Computed values

compound & symmetry & case & theory & remark & maximum zone-center phonon frequency (no LO-TO splitting) [cm^-1] & measured \\
\hline
Mg$_{2}$FeH$_{6}$ & Fm-3m & - & DFT-PBEsol & without LO-TO splitting & 1924 & highest zone-centre phonon 1873 cm⁻¹ (Raman and inelastic neutron scattering) \\
PbFe$_{2}$I$_{6}$ & C2/m & - & r2SCAN+rVV10 & without LO-TO splitting & 166 & - \\
ordered HgS$_{0.8}$Te$_{0.2}$ & I-4m2 & - & DFT-HSE06 & without LO-TO splitting & 264 & - \\
Zr2Pt2Se7Te & P3m1 & +0.5% uniaxial strain along [1-100] & r2SCAN+D3(BJ) & without LO-TO splitting & 262 & - \\
ScNb$_{3}$Zr$_{2}$ & P-62m & - & DFT-r2SCAN & without LO-TO splitting & 243 & - \\
SiSeH2 & Cm & on the lattice of SiSH2 & optB88-vdW & without LO-TO splitting & 4140 & - \\
HgTe & F-43m & +1% uniaxial strain along [111] & DFT-r2SCAN & without LO-TO splitting & 100 & HgTe (zinc blende, F-43m): highest zone-centre phonon 116 cm⁻¹ (film, 1.5 K, resonant Raman scattering) \\
NaCl-type BaTe & - & at 1 GPa & DFT-PBEsol & without LO-TO splitting & 102 & - \\
gamma-TiCu & P4/nmm & (100) biaxial strain, ε = +2.4% & GAM & without LO-TO splitting & 302 & - \\
CoAlSi & P2$_{1}$/m & at 3 GPa & DFT-HSE06 & without LO-TO splitting & 476 & - \\
Li$_{5}$PSe & P4/mmm & - & DFT-PBEsol & without LO-TO splitting & 458 & - \\
CsRbTeF$_{6}$ & P3 & (0001) biaxial strain, ε = +0.5% & DFT-r2SCAN & without LO-TO splitting & 523 & - \\
RbCdIrH$_{6}$ & F-43m & - & DFT-r2SCAN & without LO-TO splitting & 2052 & - \\
Ga$_{2}$AlN$_{2}$As & P3m1 & - & PET-MAD-S 1.6 (machine-learned potential) & without LO-TO splitting & 724 & - \\
Mg$_{2}$PtO$_{4}$ & Pbam & - & DFT-HSE06 & without LO-TO splitting & 677 & - \\
LiF2H & P63/mmc & - & DFT-PBEsol & without LO-TO splitting & 2427 & - \\